DFT results

* Pb2AgLiF6 [P2_1/c]: r²SCAN magnetic moment per atom 0.00 μB per atom
* Na2H4TeO6 [Fdd2]: r2SCAN+rVV10 magnetic moment per atom 0.00 μB per atom
* MnBaN3 [Pbcm]: r²SCAN formation energy from the elements -0.42 eV per atom
* 2H-CuAlO2 [P63/mmc]: r2SCANh formation energy from the elements -2.33 eV per atom
* NiSc6Te2 [P-62m]: r²SCAN atomic volume 21.6 Å^3/atom
* NaSbN2 [I4_1/amd]: r²SCAN formation energy from the elements 0.22 eV per atom
* CoYI [P-3m1]: r2SCAN+rVV10 crystal density 5.75 g/cm^3, E_coh 4.46 eV per atom, density of states at the Fermi energy 0.247 per eV per atom
* VZrF6 [Fm-3m], transition: Néel: r2SCAN+U fit to orders Weiss temperature θ from a fit to spin-configuration energies -23 K
* DyPdSn [Pnma]: GGA-PBE (remark: 4f moments left out) magnetic moment per atom 0.00 μB per atom
* Na2NiFeO4 [P-1]: r²SCAN (remark: the magnetic order is undecided) magnetic moment per atom 0.12 μB per atom
* In3Pt2 [P6_3/mmc]: r²SCAN atomic volume 21.5 Å^3/atom
* ordered SmMg1.5Cd0.5 [R-3m]: r²SCAN formation energy from the elements -0.21 eV per atom
* TaRhSn [F-43m]: r²SCAN crystal density 11.47 g/cm^3, E_compound − E_competing phases -111 meV per atom, E_coh 6.08 eV per atom
* ScGdSb [P4/nmm]: GGA-PBE magnetic moment per atom 2.34 μB per atom
* ordered ZrBr1.5Cl1.5 [P-62m]: r2SCAN+rVV10 crystal density 3.80 g/cm^3, E_compound − E_competing phases 6 meV per atom, E_coh 4.39 eV per atom
* NaMnCl4 [P21/c]: r2SCAN+U crystal density 2.52 g/cm^3
* A15 V3Sb [Pm-3n]: DFT-LDA crystal density 8.11 g/cm^3, density of states at the Fermi energy 0.45 per eV per atom
* V2SrO6 [C2/m], spin polarization neglected: r²SCAN crystal density 3.66 g/cm^3, E_coh 5.94 eV per atom
* Cr2KSi2O8 [Cm]: r²SCAN (remark: the magnetic order is undecided) magnetic moment per atom 0.38 μB per atom
* VReTcP [I-4]: GGA-PBE magnetic moment per atom 0.00 μB per atom
* Li2O [Fm-3m]: r²SCAN bulk modulus K 87 GPa [experimental value: bulk modulus = 75 GPa (antifluorite (alpha), powder XRD under pressure)]
* TmNi4B4 [P42/nmc]: GGA-PBE crystal density 8.37 g/cm^3, E_compound − E_competing phases 30 meV per atom, density of states at the Fermi energy 0.67 per eV per atom
* AlBe4Cu [R-3m]: r²SCAN magnetic moment per atom 0.00 μB per atom
* RhOs3Si4 [R3]: r²SCAN formation energy from the elements -0.42 eV per atom